Crystal, Symmetry, Case, Method, Remark, Longitudinal speed of sound in a polycrystal [km/s], Transverse speed of sound in a polycrystal [km/s], Elastic Debye temperature [K], lab value
wurtzite Si0.5Ge0.5, -, -, LDA, -, 6.438, 3.902, 468.6, -
Ga4AlAs5, I-4m2, -, PBE, -, 4.934, 2.916, 334.9, -
yttrium mononitride, Fm-3m, same cell size and shape as ScN, PBE, -, 9.347, 5.034, 740.7, -
Li3SrScTe4, P-43m, -, SevenNet-0+D3(BJ) (machine-learned potential), -, 3.146, 1.316, 138.4, -
AuCu3-type lanthanum tristannide, -, -, r2SCAN, -, 3.635, 1.992, 218.6, "Debye temperature 205 K (calorimetric, experimental value quoted from Bucher et al.)"
L12 Ni3Mn, Pm-3m, -, SevenNet-0 (machine-learned potential), -, 5.527, 2.638, 394.1, -
ordered LuAs0.75P0.25, Pm-3m, -, PBEsol, doubtful, 4.390, 2.674, 316.0, -
B1 indium(III) nitride, -, -, PET-OMat-S (machine-learned potential), -, 5.758, 3.327, 466.5, "InN (wurtzite, P63mc): Debye temperature 660 K (calorimetric, calorimetry)"
Hg3S2Se, P3m1, -, LDA, -, 3.203, 1.169, 133.5, -
BaPbNb2O6, Fm-3m, -, MACE-MPA-0 (machine-learned potential), -, 5.748, 2.776, 383.7, -
Sr2PbHfO6, Fm-3m, -, MACE-MPA-0 (machine-learned potential), -, 5.754, 3.187, 429.9, -
Cu3Au-type Pt3Zn, -, -, PET-OMAD-S (machine-learned potential), -, 4.062, 1.938, 266.0, -
titanium arsenide, F-43m, -, PBE, -, 4.343, 1.048, 123.6, -
cuprous bromide, F-43m, same cell size and shape as CuCl, PET-OMat-S (machine-learned potential), -, 4.066, 0.649, 81.84, "unstrained CuBr (F-43m): longitudinal speed of sound 3.33 km/s (single crystal, low temperature, resonant Brillouin scattering), Debye temperature 207 K (300 K)"
Al2NP, Pmc21, -, PBE, -, 8.755, 4.909, 659.5, -
PtAl, R-3m, -, r2SCAN, -, 4.703, 2.240, 305.6, -
alpha-cesium lead tribromide, -, pressurized to 2 GPa, PET-MAD-S 1.6+D3(BJ) (machine-learned potential), -, 2.909, 1.407, 140.0, -
B2 ScCu, Pm-3m, -, MACE-MPA-0 (machine-learned potential), -, 5.111, 2.852, 365.2, -
CsHgBr3, Pm-3m, -, PBEsol, -, 2.753, 1.349, 139.0, -
rock-salt germanium monoselenide, -, -, PW91, -, 4.629, 2.836, 328.8, -
beta-Pd3Mg, Pm-3m, -, PET-OMAD-S (machine-learned potential), -, 4.634, 2.133, 290.8, -
rock-salt tin(II) telluride, -, -, r2SCAN, -, 3.556, 2.068, 214.5, "longitudinal speed of sound 3250 m/s (ultrasonic pulse echo), transverse speed of sound 1750 m/s, or 1.75 km/s (ultrasonic pulse echo), Debye temperature 150 K (rock salt, 300 K)"
germanium monosulfide, Fm-3m, same cell size and shape as GeSe, LDA, -, 4.993, 3.229, 382.4, -
B1 indium monoselenide, -, -, rev-vdW-DF2, -, 3.451, 1.632, 184.8, InSe (hexagonal): Debye temperature 190 K